Calculated properties

[PET-OMat-S (machine-learned potential)] Ge2N2O in Cmc21, ε_[010] = +1%, uniaxial: atomic volume = 14.3 Å³ per atom; vs experiment: unstrained Ge2N2O (Cmc21): volume = 13.68 Å³/atom (diffraction)
[HSE] ScTlS2O8 in P-3m1: lattice parameter a = 5.251 Å, lattice parameter c = 8.258 Å, ρ_calc = 3.717 g/cm^3, average nearest-neighbour interatomic distance = 1.650 Å
[HSE] Ag2CdSnTeS2Se in Cm, ε_[010] = +1.2%, uniaxial: atomic volume = 27.9 Å³ per atom
[r²SCAN] Hf3PdSi3 in C2/m: E_form = -0.87 eV/atom
[PBEsol+U] USn3 in Pm-3m (remark: not the ground state; doubtful): magnetic moment = 0.31 μB per atom
[SevenNet-l3i5 (machine-learned potential)] Ir2Ag3 in R-3m: E_form = 0.32 eV/atom
[HSE] niobium subcarbide (Nb2C) in P-3m1, biaxial ε_∥ = +0.75%, (10-10) plane: calculated bandgap = 0.00 eV; vs experiment: unstrained NbC0.5 (alloy, orthorhombic): band gap = 0 eV (a metal, no gap)
[LDA] carbon monoxide (CO) in F-43m: atomic volume = 9.7 Å³ per atom
[r²SCAN] In3PAsSb in Pm, ε_[100] = -3.6%, uniaxial: strong optical absorption onset E_onset at 10 μm⁻¹ = 1.755 eV, R(589 nm) = 37.99 %, index of refraction at 589 nm = 3.950, index of refraction at 193 nm = 1.070, extinction coefficient at 193 nm = 2.360
[r²SCAN] Ge2SiN4 in I-42d: median optical transition energy = 9.356 eV
[r²SCAN] K2TiBr4I2 in C2/m, 6 GPa: strong optical absorption onset E_onset at 10 μm⁻¹ = 1.538 eV, R(589 nm) = 24.93 %, index of refraction at 589 nm = 2.350, extinction coefficient at 589 nm = 1.140, index of refraction at 193 nm = 1.940, extinction coefficient at 193 nm = 0.360
[LDA] MgMnCoPt in F-43m: calculated bandgap = 0.00 eV